| compound | symmetry | case | theory | atomic volume [Å^3/atom] | expt. |
|---|---|---|---|---|---|
| monoclinic ordered Al0.25In0.75Te2 | Cm, no. 8 | - | r2SCAN+D3(BJ) | 32 | - |
| BaCa3S4 | Cmmm | - | CAM-B3LYP | 26 | - |
| triclinic Ba2SnPb3O6 | P1, no. 1 | - | BEEF-vdW | 23 | - |
| InGa3Te2Se2 | R3m | +0.5% biaxial strain in the (0001) plane | PET-OMat-S+D3(BJ) (machine-learned potential) | 28 | - |
| tetragonal Ge2C | I-4m2, no. 119 | - | DFT-LDA | 15 | - |
| CuAgO2 | Pmna | - | MACE-MPA-0 (machine-learned potential) | 13 | CuAgO2 (R-3m): volume 12.39 Å³/atom (diffraction) |
| monoclinic LaHTeS | Pm, no. 6 | - | hybrid DFT (HSE06) | 27 | - |
| trigonal HfSiC2 | P3m1, no. 156 | uniaxial strain ∥ [0001]: +1% | OFR2 | 13 | - |